{"compound": "InAlS3", "space_group": "R3c", "method": "PBEsol", "electron effective mass [m_0]": 0.14}
{"compound": "GeSi7", "space_group": "P-4m2", "system": "uniaxial strain ε = -4.5% along [001]", "method": "HSE06", "theoretical min. direct gap [eV]": 0.624}
{"compound": "CdHgZn2S4", "space_group": "Cm", "system": "at 6 GPa", "method": "Stillinger-Weber (force field)", "minimum optical phonon frequency ω_min at the Γ point (imaginary modes negative) [cm⁻¹]": 73.15}
{"compound": "In3AlSbAs3", "space_group": "Pmm2", "system": "keeping the In3AlSbP3 lattice", "method": "HSE06", "remark": "without LO-TO splitting", "ω_max(Γ) [cm⁻¹]": 370}
{"compound": "CsLiS", "space_group": "R-3m", "method": "PET-OMAD-S (machine-learned potential)", "minimum optical phonon frequency ω_min at the Γ point (imaginary modes negative) [cm⁻¹]": 42.61}
{"compound": "Hf3SiO8", "space_group": "P-43m", "method": "PBEsol", "average volume per atom [Å3/atom]": 10.3}
{"compound": "Cu2POF5", "space_group": "Imm2", "method": "r2SCAN", "remark": "doubtful: it relaxed to a cell whose proportions differ from the given one's by over 8%; without LO-TO splitting", "ω_max(Γ) [cm⁻¹]": 909}
{"compound": "α-ZnP2", "system": "(001)-plane biaxial strain: +3%, cell clamped out of plane", "method": "PBEsol", "static k value": 11.5, "measured": "unstrained ZnP2 (P21/c): static permittivity = 9.3 (along c)"}
{"compound": "Al5AsSb4", "space_group": "R3m", "system": "uniaxial strain ε = +1% along [1-100]", "method": "HSE06", "theoretical band-gap energy [eV]": 1.05}
{"compound": "Cu2ZnSnSe3Te", "space_group": "Cm", "system": "(001)-plane biaxial strain: +2.4%, cell clamped out of plane", "method": "HSE06", "remark": "doubtful", "theoretical band-gap energy [eV]": 0.49}
{"compound": "Sc4Zn3Al", "space_group": "R-3m", "method": "PBEsol", "electron-phonon resistivity at 300 K [micro-ohm cm]": 32.9}
{"compound": "Sc2SbTe", "space_group": "P-6m2", "method": "optPBE-vdW", "average volume per atom [Å3/atom]": 26.3}
{"compound": "La2SbAs", "space_group": "P4/mmm", "method": "rev-vdW-DF2", "remark": "doubtful: it includes the strain energy of another functional's geometry", "ΔE_mix vs. Fm-3m LaSb and Fm-3m LaAs [meV per atom]": 49.90}
{"compound": "ScNi5", "space_group": "F-43m", "method": "PET-OMAD-S (machine-learned potential)", "minimum optical phonon frequency ω_min at the Γ point (imaginary modes negative) [cm⁻¹]": 101.3}
{"compound": "SrAuGe3", "space_group": "I4mm", "method": "WC", "minimum optical phonon frequency ω_min at the Γ point (imaginary modes negative) [cm⁻¹]": 68.15}
{"compound": "ScPd2Zn3", "space_group": "P4mm", "method": "AM05", "density of states N(E) averaged over approximately EF ± 0.4 eV [states/eV per atom]": 0.451}
{"compound": "Hf4Ru", "space_group": "I4/m", "system": "under an applied pressure of 6 GPa", "method": "HSE06", "theoretical band-gap energy [eV]": 0.00}
{"compound": "SrGaB2S5O", "space_group": "P1", "method": "PBEsol", "remark": "doubtful: the cell and its end members may not have kept one structure", "ΔE_mix vs. R-3 SrGaB2O6 and R-3 SrGaB2S6 [meV per atom]": -42.44}
{"compound": "rock salt CdS", "system": "+1% [111] uniaxial strain, lateral dimensions fixed", "method": "GLLB-SC", "theoretical min. direct gap [eV]": 2.330, "measured": "unstrained CdS (P63mc): band gap = 2.42 eV (bulk)"}
{"compound": "TaNbW2", "space_group": "Imm2", "method": "r2SCAN", "density of states N(E) averaged over approximately EF ± 0.2 eV [states/eV per atom]": 0.658, "mean carrier speed at the Fermi energy [10⁵ m/s]": 5.896, "direction-averaged Drude plasma frequency [eV]": 6.824, "⟨ρλ⟩ (orientational average) [10⁻¹⁶ Ω m²]": 7.869}
{"compound": "MoRuIrO6", "space_group": "P3m1", "system": "+1% biaxial strain in the (0001) plane", "method": "PBEsol+U", "theoretical band-gap energy [eV]": 0.00}
{"compound": "InGa4AlP6", "space_group": "P3m1", "method": "HSE06", "speed of sound (shear waves, polycrystal) [km s⁻¹]": 3.595, "Debye temperature ΘD from the average sound velocity [K]": 428.8}
{"compound": "YScInN3", "space_group": "P3m1", "method": "PBEsol", "remark": "without LO-TO splitting", "ω_max(Γ) [cm⁻¹]": 587}
{"compound": "Li2MgBr3Cl", "space_group": "Amm2", "method": "PET-OMat-S (machine-learned potential)", "speed of sound (shear waves, polycrystal) [km s⁻¹]": 2.050, "Debye temperature ΘD from the average sound velocity [K]": 236.8}
{"compound": "AlGaN2", "space_group": "R-3m", "method": "PBEsol", "average volume per atom [Å3/atom]": 8.9}
{"compound": "SrCaAlGa", "space_group": "F-43m", "method": "PBEsol", "minimum optical phonon frequency ω_min at the Γ point (imaginary modes negative) [cm⁻¹]": 90.32}
{"compound": "Hg3ZnSTe3", "space_group": "Amm2", "method": "HSE06", "formation enthalpy [eV per atom]": -0.32}
{"compound": "CuGeSbTe", "space_group": "R3m", "method": "LDA", "minimum optical phonon frequency ω_min at the Γ point (imaginary modes negative) [cm⁻¹]": 41.22}
{"compound": "Zn4Se3Te", "space_group": "P3m1", "method": "PET-MAD-S 1.6 (machine-learned potential)", "formation enthalpy [eV per atom]": -0.78}
{"compound": "Cd3PCl3", "space_group": "Pm", "method": "r2SCAN", "average volume per atom [Å3/atom]": 30.4, "measured": "Cd3PCl3 (P-3m1): volume = 25.71 Å³/atom (diffraction)"}
{"compound": "Fe2Co", "space_group": "I4/mmm", "system": "under an applied pressure of 16 GPa", "method": "HSE06", "average volume per atom [Å3/atom]": 11.0}
{"compound": "Ti4PdAg3", "space_group": "P4/mmm", "system": "keeping the Sc4PdAg3 lattice", "method": "r2SCAN+SOC", "density of states N(E) averaged over approximately EF ± 0.2 eV [states/eV per atom]": 0.882, "maximum local spin moment [μB]": 1.084, "magnitude of the largest atomic orbital magnetic moment [μB]": 0.011}